Formula  Space group  experiment  Theory  Remark  Atomic volume [Å³ per atom]
Cu3Au-type HfRh<sub>3</sub>  -  volume = 14.96 Å³/atom (diffraction)  SCAN  -  14.7
InCl3  C2/m  -  HSEsol  -  28.7
alpha-VIr  No. 65  volume = 13.67 Å³/atom (diffraction)  HSEsol  -  13.3
tetragonal Cr<sub>5</sub>Si<sub>3</sub>  -  volume = 12.18 Å³/atom (diffraction)  DFT-PBEsol  -  11.4
cesium silver indium chloride double perovskite  -  volume = 28.68 Å³/atom (213 K, diffraction)  vdW-DF2  -  31.6
CsInTe<sub>2</sub>  No. 15  volume = 42.56 Å³/atom (293 K, diffraction)  r2SCAN+rVV10  -  42.9
MgB<sub>4</sub>  No. 62  volume = 9.04 Å³/atom (diffraction)  optB88-vdW  -  8.9
RhAs3  Im-3  volume = 18.86 Å³/atom (diffraction)  r2SCAN, at 300 K with vibrations  -  19.3
L12 Cu<sub>3</sub>Au  -  volume = 13.08 Å³/atom (diffraction)  DFT (LDA)  -  12.4
NaClO3  P213  volume = 14.18 Å³/atom (diffraction)  PBE+D3  -  14.3
KYbSiS<sub>4</sub>  No. 4  volume = 24.10 Å³/atom (298 K, diffraction)  BEEF-vdW  -  25.8
AgBiP2Se6  R-3  volume = 25.30 Å³/atom (293 K, diffraction)  AM05  it relaxed far from the starting structure  41.9
LaOs<sub>2</sub>  No. 194  LaOs2 (Fd-3m): volume = 19.29 Å³/atom (diffraction)  PBE0  -  19.0
rock-salt ZrC  Fm-3m  volume = 12.98 Å³/atom (298 K, diffraction)  PET-MAD (a learned potential that was trained on r2SCAN), at its own relaxed structure and not DFT's  -  13.2
ZrIr  Pm-3m  volume = 18.26 Å³/atom (diffraction)  SCAN  -  17.6
cubic GaV<sub>4</sub>S<sub>8</sub>  -  volume = 17.34 Å³/atom (diffraction)  AM05  -  16.6
ScSI  Pmmn  -  HSEsol  -  29.9
CdI2-type TiTe<sub>2</sub>  -  volume = 26.76 Å³/atom (diffraction)  rVV10  -  28.2
Dy4GaSbS9  Aea2  volume = 21.73 Å³/atom (293 K, diffraction)  DFT (r2SCAN)  -  21.9
full-Heusler Pd<sub>2</sub>HfIn  -  -  hybrid DFT (HSE06)  -  17.6
Ca<sub>3</sub>Cr<sub>2</sub>Si<sub>3</sub>O<sub>12</sub>  No. 230  volume = 10.79 Å³/atom (diffraction)  DFT-PBEsol  -  10.7
CaZn<sub>2</sub>N<sub>2</sub>  No. 164  -  r2SCAN-L  -  12.3
CdI2-type VCl<sub>2</sub>  -  -  DFT-PBEsol  -  21.4
Mg<sub>2</sub>Cu  No. 70  volume = 18.22 Å³/atom (diffraction)  DFT-PBEsol  -  17.6
perite PbBiO<sub>2</sub>Cl  -  volume = 19.49 Å³/atom (diffraction)  DFT (r2SCAN)  -  19.8
Ag<sub>6</sub>Mo<sub>10</sub>O<sub>33</sub>  No. 2  volume = 13.71 Å³/atom (diffraction)  PBE+U  it relaxed far from the starting structure  14.8
La<sub>5</sub>Ge<sub>3</sub>  No. 193  -  DFT (r2SCAN)  -  30.7
alpha-SnSe  No. 62  SnSe (Fm-3m): volume = 27.27 Å³/atom (diffraction)  B3LYP  -  33.5
α-CoI2  P-3m1  -  DFT-PBEsol  -  26.2
wurtzite CdSe  P63mc  volume = 28.05 Å³/atom (diffraction)  LAK  -  30.3
rock-salt LaP  Fm-3m  volume = 27.18 Å³/atom (diffraction)  B3LYP  -  28.8
Heusler LiPd<sub>2</sub>Ge  No. 225  -  MS2  -  13.4